Calculated properties

Task: estimate the vdW-DF-cx result for 3C-silicon carbide (-1.5% strain applied along the [001] axis) (remark: without LO-TO splitting).
Answer: ω_max(Γ) 809 cm-1
In the lab, unstrained SiC (3C (zinc blende), F-43m) shows a highest zone-centre phonon of 797.5 cm⁻¹ (292 K, FTIR reflectance).

Q: What does MACE-MPA-0 (machine-learned potential) give for Pb3S2Se [P-3m1] (remark: without LO-TO splitting)?
A: The ω_max(Γ) is 258 cm-1.

Task: estimate the optB88-vdW result for a nanosheet of WTiSe4 (tungsten titanium selenide) (remark: without LO-TO splitting).
Answer: ω_max(Γ) 302 cm-1

Task: estimate the PET-MAD-S 1.6 (machine-learned potential) result for Sn3GeSi6 [R3m] (remark: without LO-TO splitting).
Answer: ω_max(Γ) 465 cm-1

Q: What does PET-OMAD-S+D3(BJ) (machine-learned potential) give for MgCdZnS3 (magnesium cadmium zinc sulfide) [P3m1] (remark: without LO-TO splitting)?
A: The ω_max(Γ) is 418 cm-1.

Q: What does rVV10 give for SnPtS4 (tin platinum sulfide) [P-3m1] (at the lattice parameters of SnPtSe4) (remark: without LO-TO splitting)?
A: The ω_max(Γ) is 294 cm-1.

Task: estimate the MACE-MPA-0 (machine-learned potential) result for Ta3HfC2 (tantalum hafnium carbide) [P6_3/mmc] (remark: without LO-TO splitting).
Answer: ω_max(Γ) 609 cm-1

Task: estimate the rigid-ion Morse (force field) result for zincochromite (zinc chromite) (ε_biax = +1.2% in the (001) plane) (remark: not the ground state; without LO-TO splitting).
Answer: ω_max(Γ) 833 cm-1
In the lab, unstrained ZnCr2O4 (cubic spinel, Fd-3m) shows a highest zone-centre phonon of 688 cm⁻¹ (single crystal, 300 K, Raman scattering).